Calculated properties

## CaCdCu4O6 (space group Pmm2), -3% biaxial strain in the (100) plane
r2SCAN results
calculated band-gap energy: 0.0 eV

## rhombohedral carbon (space group #166)
rVV10 results
average volume per atom: 9 Å³/atom
experiment: C (Fd-3m): volume = 5.67 Å³/atom (diffraction)

## rhombohedral calcium copper fluoride CaCuF6 (space group #148)
HSE06 results
remark: doubtful: the run may have ended in a false, metastable or unconverged electronic or spin state
calculated band-gap energy: 0.0 eV

## rhombohedral copper nickel tin antimonide Cu4Ni2Sn3Sb3 (space group #155), +3% equibiaxial strain in (11-20), other strain components zero
MGGAC results
DOS near EF (about ±0.4 eV): 0.408 states/eV per atom

## Na4Ag2Br3Cl3 (space group Amm2)
r2SCAN results
ρ: 3.829 g/cm^3
mean NN distance: 2.807 Å
lattice parameter a: 5.740 Å
lattice parameter b: 5.743 Å
lattice parameter c: 17.20 Å
avg. distance from Cl to its 6 NNs: 2.848 Å

## tetragonal ordered In0.2Ga0.8N (space group #119)
PBEsol results
bulk modulus K: 176 GPa

## hexagonal scandium ruthenium boride ScRu3B2 (space group #191)
HSE06 results
calculated band-gap energy: 0.0 eV

## tetragonal ZrAsP (space group #129)
HSE03 results
DOS near EF (about ±0.2 eV): 0.319 states/eV per atom

## hexagonal gold silicide Au5Si (space group #189)
HSE06 results
formation enthalpy: 0.1 eV per atom

## trigonal hafnium vanadium bromide HfVBr6 (space group #162)
HSE06+D3(BJ) results
calculated band-gap energy: 2.7 eV

## TaSb4 (space group C2/c)
PBEsol results
lowest optical-branch frequency at the BZ center (negative for an imaginary mode): 49.00 1/cm

## triclinic silver manganese indium telluride AgMnInTe3 (space group #1)
PBEsol results
average volume per atom: 32 Å³/atom

## W3VC4 (space group Pmm2)
PBEsol results
DOS near EF (about ±0.2 eV): 0.434 states/eV per atom
Voigt–Reuss–Hill shear modulus: 242.3 GPa
E_VRH: 598.5 GPa
VRH Poisson's ratio: 0.235
aggregate compressional wave velocity VP: 7.196 km/s
S-wave velocity of the polycrystalline material: 4.236 km/s

## monoclinic ordered Cu2Sn0.5Si0.5S3 (space group #8), -2.4% equibiaxial strain in (001)
r2SCAN+D3(BJ) results
E_strain: 10.39 meV/atom
average in-plane stress (tensile positive): -3.839 GPa

## orthorhombic lanthanum platinum silicide LaPtSi (space group #43)
optB88-vdW results
DOS near EF (about ±0.4 eV): 0.681 states/eV per atom

## monoclinic MoSSe (space group #8), +0.75% equibiaxial strain in (100)
HSE06+D3(BJ) results
calculated minimum direct band gap: 1.977 eV
E_strain: 1.767 meV/atom
average in-plane stress (tensile positive): 2.111 GPa

## tetragonal magnesium lanthanum palladium silicide MgLaPd2Si (space group #119)
PBEsol results
bulk modulus K: 102 GPa

## α′-InAg3, -1% axial strain in the [111] direction
LAK results
remark: doubtful: the k-mesh, or the interpolation on it, may be too coarse
average volume per atom: 20 Å³/atom
experiment: unstrained InAg3 (Pm-3m): volume = 17.79 Å³/atom (diffraction)

## monoclinic P2Se (space group #11), -1.5% equibiaxial strain in (001)
rVV10 results
remark: without LO-TO splitting
highest Γ-point phonon frequency: 442 1/cm

## InGa5Sb6 (space group Pmm2)
B3PW91 results
calculated minimum direct band gap: 0.764 eV

## CdPbSTe (space group Pmm2)
TPSS results
calculated band-gap energy: 0.0 eV

## tetragonal Mg2NiAu4 intermetallic (space group #139)
r2SCAN+rVV10 results
formation enthalpy: -0.3 eV per atom

## tetragonal yttrium cobalt germanide YCo2Ge2 (space group #139), -3% equibiaxial strain in (001)
LDA results
average volume per atom: 15 Å³/atom

## Lu2NS (space group R3m)
PET-OMat-S (machine-learned potential) results
formation enthalpy: -1.8 eV per atom